crystal; symmetry; system; functional; remark; computed energy band gap [eV]; experiment
V8Pt; -; (101) film, about 11 Å thick ({310} on the underlying cubic axes); HSE06 hybrid DFT; -; 0.00; -
tetragonal lanthanum tin oxide (La₆Sn₃O₂); No. 139; -; HSE06 hybrid DFT; -; 0.00; -
hexagonal Pt-Au-Ag compound PtAuAg₂(11-20); No. 187; slab thickness = 8.4 Å; DFT-LDA; -; 0.00; -
orthorhombic titanium chromium nitride (Ti₃CrN₄); No. 65; -; PBEsol+DMFT; -; 0.00; -
orthorhombic scandium silver selenide (ScAgSe₂); No. 19; -; DFT-LDA; -; 0.76; -
tetragonal Ta-Ni-Al compound TaNi₂Al₃; No. 123; -; WC; -; 0.00; -
cubic tin carbide (SnC₇); No. 215; -; HISS; -; 3.03; -
tetragonal La-Pt-Au-Al compound LaPtAuAl₂(100); No. 129; slab thickness = 6.6 Å; GAM; -; 0.00; -
monoclinic Ge4 Se1 Te3; No. 6; -; r2SCAN meta-GGA; -; 0.26; -
Bi4Y3InO12; P1; -; HSE06 hybrid DFT; -; 4.22; -
Mg4Zn3; P63/m; (0001) surface, 9.2 Å film; GGA-PBEsol; -; 0.00; -
Ni5As; C2/m; (110) surface, 12.2 Å film; HSE06 hybrid DFT; -; 0.00; -
triclinic C1 Ni1 O5; No. 1; -; HSE06 hybrid DFT; doubtful: the run may have ended in a false, metastable or unconverged electronic or spin state; 2.54; -
monoclinic lithium barium niobium nitride (Li₃Ba₂NbN₄); No. 15; (001) surface, slab thickness = 14.3 Å; HSE06 hybrid DFT; -; 2.37; -
GdFeO3-type bismuth manganite; -; -; r2SCAN meta-GGA; -; 0.00; BiMnO3 (monoclinic distorted perovskite, C2/c): band gap = 0.9 eV (powder, soft X-ray emission and absorption)
Ag10Zn2AsP; I4/mmm; -; HSE12s; -; 0.00; -